Calculated properties

| crystal | space group | case | method | remark | result | experiment |
|---|---|---|---|---|---|---|
| TlScCl₂F₄ | C2/m | - | PBEsol | doubtful | electron band mass 0.98 m_0 | - |
| V₄Ni intermetallic | C2/m | +3% biaxial strain in the (001) plane, other dimensions held | MEAM (force field) | - | elastic strain energy 28.34 meV/atom; average in-plane stress (σxx + σyy)/2 (tensile > 0) 10.84 GPa | - |
| LiRh intermetallic | P6̄m2 | - | r2SCAN+SOC | - | theoretical bandgap energy 0.0 eV | band gap 0 eV (a metal, no gap) |
| ordered Mg₀.₂₅Zn₀.₇₅ZrRh | I4mm | -0.8% uniaxial strain along [001] | PET-OMat-S (machine-learned potential) | - | min. optical phonon freq. at Γ (imag. as negative) 67.40 cm⁻¹ | - |
| AlPSiS | P3m1 | - | optB86b-vdW | - | volume per atom 21 Å³ per atom | - |
| ordered CaCdSi₀.₂₅Ge₀.₇₅ | I4mm | - | BEEF-vdW | doubtful: it includes the strain energy of another functional's geometry | ΔE_mix vs. P4/nmm CaCdGe and P4/nmm CaCdSi 0.610 meV/atom | - |
| ordered Ti₀.₂₅Zr₀.₇₅S₁.₂₅Se₀.₇₅ | P3m1 | - | rVV10 | - | G_Hill 19.10 GPa; Hill-averaged Young's modulus 48.85 GPa; C11 115.4 GPa; C12 26.50 GPa; C13 12.47 GPa; C33 41.57 GPa | - |
| Cu5Sb | C2/m | - | PET-MAD-S 1.6 (machine-learned potential) | - | G_Hill 27.23 GPa; Hill-averaged Young's modulus 75.61 GPa; νH 0.388; speed of sound (longitudinal, polycrystalline) 4.055 km s⁻¹; speed of sound (shear waves, polycrystal) 1.732 km s⁻¹; Debye temperature from elastic constants 245.4 K | - |
| Ag₂ZnSiS₄ | Pmn2₁ | -1% biaxial strain in the (001) plane | PBEsol+D3 | - | elastic strain energy 1.319 meV/atom; average in-plane stress (σxx + σyy)/2 (tensile > 0) -1.137 GPa | - |
| CsPbTlCl6 | P312 | +2% biaxial strain in the (11-20) plane | PBEsol | - | ε∞ (isotropic average) 3.032; polarization-averaged long-wavelength refractive index 1.741 | - |
| Ta₂VRh intermetallic | P4/mmm | - | optPBE-vdW | - | density of electronic states g(E) within roughly 0.2 eV on either side of the Fermi level 0.878 states/eV per atom; mean Fermi velocity ⟨vF⟩ 3.251 10⁵ m/s | - |
| ordered AgCd₀.₅Zn₁.₅Al₀.₅Ga₀.₅S₄ | P1 | - | r2SCAN+SOC | - | electron band mass 0.20 m_0 | - |